First-principles data

GeSiCSn (space group R3m)
functional: LDA
mean atomic volume: 17.7 Å³ per atom

hexagonal barium disilicide (space group P6/mmm)
functional: r2SCAN+D3(BJ)
mean atomic volume: 24.8 Å³ per atom
measured: volume = 26.87 Å³/atom (diffraction)

orthorhombic Al4AsP2Sb (space group Pmm2), at 2 GPa
functional: revTPSS
mean atomic volume: 22.6 Å³ per atom

trigonal Re3Se5Te3W (space group P3m1)
functional: rVV10
mean atomic volume: 23.3 Å³ per atom

orthorhombic Fe2Ni5Pt (space group Pmmm), -3% biaxial strain in the (001) plane
functional: EAM (force field)
mean atomic volume: 11.1 Å³ per atom

Li2SbNbO6 (space group R-3), -0.75% uniaxial strain along [0001]
functional: MACE-MPA-0 (machine-learned potential)
mean atomic volume: 11.0 Å³ per atom

orthorhombic CO4Si (space group Cmmm), at 15 GPa
functional: PBEsol+D3(BJ)-ATM
mean atomic volume: 6.6 Å³ per atom

cubic LaAlO3 (space group Pm-3m), +2.4% biaxial strain in the (001) plane
functional: PBE
mean atomic volume: 11.5 Å³ per atom
measured: unstrained LaAlO3 (Pm-3m): volume = 11.08 Å³/atom (diffraction)

tetragonal GaN5Sc2Y2 (space group I4/mmm)
functional: PET-MAD-S 1.6 (machine-learned potential)
mean atomic volume: 12.6 Å³ per atom

Sc4InN5 (space group R-3m), +1.5% uniaxial strain along [11-20]
functional: PBEsol
mean atomic volume: 11.6 Å³ per atom

trigonal ordered Ge0.875Sn0.125 (space group P3m1)
functional: PBE
mean atomic volume: 25.7 Å³ per atom

cubic perovskite barium titanate, -1% biaxial strain in the (111) plane
functional: PBE
mean atomic volume: 12.9 Å³ per atom
measured: unstrained BaTiO3 (Pm-3m): volume = 12.86 Å³/atom (diffraction)

WMo6 (space group Fmmm), -2% biaxial strain in the (010) plane
functional: PET-MAD-S 1.6 (machine-learned potential)
mean atomic volume: 15.4 Å³ per atom

rock-salt GeSe (space group Fm-3m)
functional: PBE+SOC
mean atomic volume: 22.7 Å³ per atom
measured: GeSe (Pnma): volume = 22.91 Å³/atom (diffraction)

VSSe (space group P-6m2), no spin
functional: PBE+D3(BJ)
mean atomic volume: 17.6 Å³ per atom

Nb2CoCuSn2 (space group P3m1)
functional: PBE
mean atomic volume: 17.5 Å³ per atom

rhombohedral ordered In1.5Al0.5O3 (space group R3), +1.6% biaxial strain in the (0001) plane
functional: PBEsol
mean atomic volume: 11.8 Å³ per atom

trigonal selenium, -1% biaxial strain in the (0001) plane
functional: vdW-DF-cx
mean atomic volume: 25.0 Å³ per atom
measured: unstrained Se (P3121): volume = 27.26 Å³/atom (diffraction)

trigonal Se2TaTe2W (space group P3m1)
functional: PBE+D3(BJ)
mean atomic volume: 22.6 Å³ per atom

trigonal Mo3Pd2RuSi3 (space group P3m1)
functional: PBE
mean atomic volume: 16.8 Å³ per atom

Sn2ScTaO6 (space group Fm-3m), at 20 GPa
functional: PBEsol
mean atomic volume: 12.0 Å³ per atom

HfNbSe4 (space group P2/m)
functional: PBE+D3(BJ)
mean atomic volume: 22.2 Å³ per atom

tetragonal ClNSn2 (space group P-4m2)
functional: PBEsol
mean atomic volume: 21.0 Å³ per atom

2H-copper gallium oxide (space group P63/mmc)
functional: LDA
mean atomic volume: 10.6 Å³ per atom
measured: CuGaO2 (R-3m): volume = 11.32 Å³/atom (diffraction)